{"compound": "Al1 Ba3 Bi4 Sc1", "space_group": "Cm, no. 8", "method": "SevenNet-l3i5 (machine-learned potential)", "volume per atom [Å^3/atom]": 37.7}
{"compound": "Mo5 Ta1 Ti2", "space_group": "P42/mmc, no. 131", "method": "MACE-MPA-0 (machine-learned potential)", "volume per atom [Å^3/atom]": 16.1}
{"compound": "Pt1 S6 Se2", "space_group": "C2/m, no. 12", "method": "r2SCAN+D3(BJ)", "volume per atom [Å^3/atom]": 20.7}
{"compound": "NbTa2NiAl8", "space_group": "Fmmm", "method": "PBEsol", "volume per atom [Å^3/atom]": 15.3}
{"compound": "Ag1 Cu1 Li1 Ta1 Te4", "space_group": "P222, no. 16", "method": "vdW-DF-cx", "volume per atom [Å^3/atom]": 29.8}
{"compound": "Na2CdSiS4", "space_group": "I-42m", "method": "PBEsol", "volume per atom [Å^3/atom]": 20.3}
{"compound": "Mg2 S1 Se4 Te1 Zn4", "space_group": "Cm, no. 8", "method": "PBEsol", "volume per atom [Å^3/atom]": 24.0}
{"compound": "Cd4 La1 Mg2 Y1", "space_group": "P4/mmm, no. 123", "method": "GAM", "volume per atom [Å^3/atom]": 25.6}
{"compound": "Ag3 Cu1 Hf2 P4", "space_group": "Cm, no. 8", "method": "PBEsol", "volume per atom [Å^3/atom]": 17.2}
{"compound": "CaCO3-IIIb", "method": "PBEsol", "volume per atom [Å^3/atom]": 12.0, "experiment": "CaCO3 (R-3c): volume = 12.23 Å³/atom (298 K, diffraction)"}
{"compound": "Li4BaAs2", "space_group": "R-3m", "method": "r²SCAN", "volume per atom [Å^3/atom]": 20.7}
{"compound": "Al4 As1 Ga1 P4", "space_group": "Imm2, no. 44", "method": "HSE06", "volume per atom [Å^3/atom]": 20.9}
{"compound": "Ag1 Sc1 Se2", "space_group": "P212121, no. 19", "method": "MACE-MPA-0+D3(BJ) (machine-learned potential)", "volume per atom [Å^3/atom]": 21.3}
{"compound": "NbGe", "space_group": "P213", "method": "r²SCAN", "volume per atom [Å^3/atom]": 16.9}
{"compound": "Ga1 In1 S1 Te1", "space_group": "R3m, no. 160", "method": "r2SCAN+D3(BJ)", "volume per atom [Å^3/atom]": 28.5}
{"compound": "C2 Ge3", "space_group": "Imm2, no. 44", "method": "SevenNet-0 (machine-learned potential)", "volume per atom [Å^3/atom]": 13.9}
{"compound": "As1 Bi2 Ca4 O12 P1", "space_group": "Cm, no. 8", "method": "MACE-MPA-0+D3(BJ) (machine-learned potential)", "volume per atom [Å^3/atom]": 14.5}
{"compound": "Al2 As1 Ga1 In1 P3", "space_group": "Pm, no. 6", "method": "PET-OMat-S (machine-learned potential)", "volume per atom [Å^3/atom]": 22.8}
{"compound": "Rb2 S4 Se1 Te1", "space_group": "P1, no. 1", "method": "r²SCAN", "volume per atom [Å^3/atom]": 31.7}
{"compound": "Ba1 Cd2 Rb2 S1 Se3", "space_group": "Cm, no. 8", "method": "r²SCAN", "volume per atom [Å^3/atom]": 33.8}
{"compound": "Al4 Ga1 Ir1", "space_group": "I41/amd, no. 141", "method": "r²SCAN", "volume per atom [Å^3/atom]": 17.5}
{"compound": "B2 Gd1 Ru2", "space_group": "Fddd, no. 70", "method": "PBEsol", "volume per atom [Å^3/atom]": 14.1}
{"compound": "tetragonal Cu2CdGeSe4", "method": "PBEsol", "volume per atom [Å^3/atom]": 22.7}
{"compound": "A15 Mo3Pt", "method": "r²SCAN", "volume per atom [Å^3/atom]": 15.5, "experiment": "volume = 15.50 Å³/atom (diffraction)"}
{"compound": "alpha-PbO2-type SnO2", "method": "r²SCAN", "volume per atom [Å^3/atom]": 11.9, "experiment": "SnO2 (P42/mnm): volume = 11.92 Å³/atom (diffraction)"}
{"compound": "InGa2S2Se", "space_group": "Cm", "method": "PET-OMat-S+D3(BJ) (machine-learned potential)", "volume per atom [Å^3/atom]": 24.6}
{"compound": "Au1 Bi1 Te3", "space_group": "Cmc21, no. 36", "method": "HSE06", "volume per atom [Å^3/atom]": 34.5}
{"compound": "Pd1 Si1 Sr1", "space_group": "P213, no. 198", "method": "PBEsol", "volume per atom [Å^3/atom]": 22.6}
{"compound": "TaMnNi3Rh3", "space_group": "Amm2", "method": "r²SCAN", "volume per atom [Å^3/atom]": 13.0}
{"compound": "Pb3 S1 Sn2 Te4", "space_group": "Imm2, no. 44", "method": "PET-MAD-S 1.6 (machine-learned potential)", "volume per atom [Å^3/atom]": 32.9}
{"compound": "Hg1 S2 Sn1", "space_group": "P-3m1, no. 164", "method": "PET-OMAD-S (machine-learned potential)", "volume per atom [Å^3/atom]": 25.1}
{"compound": "LaNi4Ga6", "space_group": "P-6m2", "method": "OFR2", "volume per atom [Å^3/atom]": 14.7}